BiSbSTe2 [R3m]
functional: r2SCAN+D3(BJ)
hole mass (harmonic mean over directions): 0.135 m_e

titanium oxide (TiO2) [Pnma], (0 1 0) slab, 5.5 Å thick layer
functional: RPBE+U
calculated smallest direct gap: 4.133 eV
measured: bulk TiO2 (anatase, I41/amd): smallest direct gap = 3.98 eV (experiment quoted from earlier work)

MgZnAsCl [P3m1]
functional: PET-MAD-S 1.6 (machine-learned potential)
remark: doubtful: it includes the strain energy of another functional's geometry
formation energy: -0.90 eV per atom

cobalt niobium oxide (CoNbO4) [C2/m], (1 0 0) slab, 17.3 Å thick layer
functional: GGA-PBEsol
remark: doubtful: the cells may differ in a second way, such as a distortion that only some of them made, so their differences needn't come from the stated change
ionization energy: 7.88 eV

CoNiGeSi3 [R3m], point defect Mn_Ni, 1 out of 4
functional: GGA-PBE
substitution energy: 0.90 eV

hP12-WB2 [P6_3/mmc], point defect O_B (site 3 of 3), with 12.5% oxygen
functional: r²SCAN
lattice constant a: 2.952 Å
lattice constant c: 15.30 Å
mean distance from the doped site to its 3 nearest neighbours: 1.953 Å
change in volume per atom: 5.116 %

MoGeSi [I4mm], point defect O_i⁰, simulation box of 27 atoms
functional: GGA-PBEsol
largest shift of a host atom: 0.221 Å

Y2Ga2AlInN6 [P1]
functional: r2SCAN+D3(BJ)-ATM
volume: 13.6 Å³ per atom

pyrochlore Bi2Sn2O7 [Fd-3m]
functional: rSCAN
electron effective mass: 0.40 electron masses

cadmium oxide (CdO), (001) slab, ~12 Å thick
functional: revPBE+D3(BJ)
remark: doubtful
work function: 4.77 eV

Ge2N2O [Cmc2_1], (0 1 0) slab, 8.7 Å thick layer
functional: LDA
remark: doubtful: it includes the strain energy of another functional's geometry
surface energy: 1.78 J/m²

1T-HfSe2, ultrathin sheet, 1 monolayer
functional: rev-vdW-DF2
electron affinity: 5.11 eV

tantalum titanium silicide (TaTi3Si4) [Pmmm], point defect Sn_Ta, 1 out of 4
functional: LDA
density of states within about 0.4 eV of the Fermi level: 0.575 states/eV per atom

Al4GeO8 [C2/m]
functional: PBE+D3
hole mass (harmonic mean over directions): 4.149 m_e

YCN [C2/m]
functional: GGA-PBEsol
calculated smallest direct gap: 0.850 eV

BeGeAsP [Pm], point defect Be_Ge⁰ (site 2 of 2), 32-atom supercell, referenced to the pure elements
functional: GGA-PBE
formation energy: 0.37 eV